Mg3Zn5O8 (space group Pm), -2% uniaxial strain along [001] by DFT-LDA => atomic volume 11.4 Å3/atom
3C-silicon carbide, -1% biaxial strain in the (111) plane by DFT (PBEsol) => lowest Γ-point phonon frequency excluding acoustic modes (imaginary reported as negative) 794.1 cm^-1, average ε∞ 7.026, n∞ (orientational average) 2.651, ne − no 0.017; vs experimental value: unstrained SiC (3C, F-43m): electronic permittivity = 6.52 (300 K), refractive index = 2.7 (at 500 nm); unstrained SiC (α (4H or 6H)): size of the birefringence = 0.043 (single crystal, at 589 nm)
tetragonal La₂CoO₄ (space group I4/mmm), spins alternating (110) planes by DFT (PBE) => magnetic moment 0.00 μ_B/atom
SbB₅N₆ (space group Amm2) by GFN1-xTB (tight binding) => atomic volume 10.5 Å3/atom
B2 nickel monoaluminide, at 8 GPa by MACE-MPA-0 (machine-learned potential) => atomic volume 11.5 Å3/atom; vs experimental value: NiAl (Pm-3m) at ambient pressure: volume = 11.96 Å³/atom (diffraction)
titanium carbide (space group F-43m), on the lattice of SnC by DFT (PBEsol) => GH 41.23 GPa, VRH-averaged elastic modulus E 102.4 GPa, C11 112.5 GPa, C12 42.68 GPa, C44 46.09 GPa; vs experimental value: unstrained TiC (Fm-3m): Young's modulus = 460 GPa (293 K); unstrained TiC (cubic, Fm-3m): shear modulus = 182 GPa (polycrystal, 293 K, isotropic average from single-crystal data)
TiTaAl₆ (space group P4/mmm) by EAM (force field) (remark: without LO-TO splitting) => top zone-centre optical mode 290 cm^-1
zinc-blende tantalum nitride by optB88-vdW => D(E) averaged from about 0.2 eV below to about 0.2 eV above EF 0.639 states/eV per atom, average band velocity magnitude at EF 3.830 10⁵ m/s
Ti3CrMo2N6 (space group P-6), -0.75% biaxial strain in the (0001) plane by RPBE => D(E) averaged from about 0.4 eV below to about 0.4 eV above EF 0.287 states/eV per atom, spin polarization near the Fermi level 26.05 %, maximum atom-resolved spin moment 0.608 Bohr magnetons
LuNaSSe (space group I4₁md), +1.5% uniaxial strain along [110] by PET-MAD-S 1.6 (machine-learned potential) => energy relative to the unstrained structure 1.515 meV atom⁻¹, uniaxial tensile stress (negative in compression) 1.420 GPa
GdLaO₃ (space group P3m1) by SevenNet-0 (machine-learned potential) (remark: without LO-TO splitting) => top zone-centre optical mode 447 cm^-1
LaCrO3 (space group Pm-3m), on the lattice of LaVO3 by DFT (PBEsol) => magnetic moment 0.60 μ_B/atom
LiVO₂ (space group R-3m), -1% uniaxial strain along [0001] by PET-OMAD-S (machine-learned potential) (remark: without LO-TO splitting) => top zone-centre optical mode 616 cm^-1
Cs2SnF6 (space group Fm-3m) by PET-MAD-S 1.6 (machine-learned potential) => formation energy per atom -3.01 eV/atom
CuPdNiSn (space group F-43m), on the lattice of CuPdNiGa by PW91 => computed VBM–CBM gap 0.00 eV
ordered In₀.₅Al₀.₅P (space group P-4m2) by PET-OMAD-S+D3(BJ) (machine-learned potential) => lowest Γ-point phonon frequency excluding acoustic modes (imaginary reported as negative) 83.78 cm^-1
tungsten disulfide, two-dimensional crystal, +0.75% biaxial strain in its plane by r2SCAN meta-GGA => average distance from each atom to its closest neighbor 2.415 angstrom, thickness d from the bottommost to the topmost atom 3.102 angstrom, shortest center-to-vertex distance in the W coordination polyhedron 2.415 angstrom, first-shell W bond distance (max.) 2.415 angstrom
Al4NPSb2 (space group R3m) by DFT (PBE) => formation energy per atom -0.19 eV/atom
SnGeHf₂O₆, two-dimensional crystal, +1% biaxial strain in its plane by SCAN (remark: doubtful) => electron affinity (EA) 2.68 eV
B1 yttrium monosulfide by DFT-LDA => formation energy per atom -2.30 eV/atom
SnSi3 (space group P3m1) by DFT (PBEsol) => C44 35.93 GPa
Th2BiPTe2 (space group P-4m2) by DFT (PBEsol) => D(E) averaged from about 0.2 eV below to about 0.2 eV above EF 0.429 states/eV per atom
K₃NbO₈ (space group I-42m) by DFT (PBE) => electron band mass 2.48 mₑ
4H-ZnS (space group P63mc), -0.75% biaxial strain in the (0001) plane by r2SCAN meta-GGA => directional harmonic mean hole mass ⟨1/mh*⟩⁻¹ 0.477 mₑ; vs experimental value: unstrained ZnS (phase not stated): hole mass = 0.58 m_e
Sc₂S₂Se (space group P-3m1) by AM05 => computed minimum vertical band gap 1.567 eV
ZrSnS₄, two-dimensional crystal, +0.75% uniaxial strain in its plane, at right angles to a shortest lattice vector by PET-MAD-S 1.6+D3(BJ) (machine-learned potential) => energy relative to the unstrained structure 0.355 meV atom⁻¹, in-plane uniaxial stress (+ tensile, − compressive) 0.416 N/m
InGaNAs (space group P3m1), +2.4% uniaxial strain along [1-100] by DFT (PBEsol) => atomic volume 18.8 Å3/atom
Sn₂ZrPtS₄Se₄, two-dimensional crystal, +3% uniaxial strain in its plane, at right angles to a shortest lattice vector by r2SCAN meta-GGA => electron affinity (EA) 5.48 eV
manganese selenide (space group R-3m), -1.5% biaxial strain in the (0001) plane by AM05+U => magnetic moment 0.00 μ_B/atom
WCl₂Br₂ (space group Cm), at 3 GPa by PBE+D3(BJ) => unit-cell parameter a 11.46 angstrom, length of lattice vector b 6.546 angstrom, lattice constant c 8.108 angstrom, mass per unit volume 6.077 g/cm3, average distance from each atom to its closest neighbor 2.405 angstrom, average distance from the W site to its 7 nearest neighbors 2.484 angstrom
ZrWNbC3 (space group P3m1) by revPBE => computed VBM–CBM gap 0.00 eV
Pt₄Pd (space group C2/m), -1% biaxial strain in the (001) plane by DFT (PBEsol) => unit-cell parameter a 9.078 angstrom, length of lattice vector b 2.736 angstrom, lattice constant c 6.805 angstrom, mass per unit volume 19.87 g/cm3, average distance from each atom to its closest neighbor 2.733 angstrom, shortest center-to-vertex distance in the Pt coordination polyhedron 2.731 angstrom